Calculated properties

Within r2SCAN, KTlAlF5 (P-6m2) is found to have an energy of formation of -3.2 eV per atom.

Within PBE, tetragonal Cu2TlO4 (I4_1/a) is found to have a density of 8.19 g/cm³, an energy above competing phases of 2 meV/atom, a cohesive energy of 3.64 eV/atom and a states at Fermi level of 0.48 per eV per atom.

Within PBE, trigonal Al4Si4C7 (P-3m1) is found to have a volume of 11 Å³ per atom.

monoclinic CdHg3Sb4 (P2_1) was studied in r2SCAN, where its net moment equals 0.0 μB per atom.

spinel In2MgSe4 (gap: G0W0, wavelength: 480, thickness: 500) was studied in r2SCAN+rVV10 with independent particles and G0W0's gap, at long wavelengths, where its long-wave refractive index by independent particles equals 2.58 and its long-wave birefringence by independent particles equals 0.000.

Within r2SCAN+U+rVV10, tetragonal NiK2BrCl4 (P4/mmm) is found to have an energy of formation of -1.4 eV per atom.

Within HSEsol, TlI-type AgCl (Cmcm) is found to have a theoretical band gap of 1.7 eV. Experiment gives AgCl (Fm-3m) a band gap of 3.25 eV.

Within r2SCAN+U, triclinic FeBaSi2O6 (P-1) is found to have an energy of formation of -2.9 eV per atom.

Within r2SCAN, tetragonal BiSr2KTe4 (P4/mmm) is found to have an energy of formation of -1.2 eV per atom.

Within r2SCAN, BeThO3 (R-3c) is found to have a net moment of 0.0 μB per atom.

Within HSE06, rhombohedral BiSnMgLi5 (R3m) is found to have a theoretical least direct gap of 1.02 eV, a density of 4.22 g/cm³ and an energy above competing phases of 10 meV/atom.

orthorhombic VAg2KS4 (Pma2) was studied in HSE06, where its theoretical band gap equals 1.5 eV.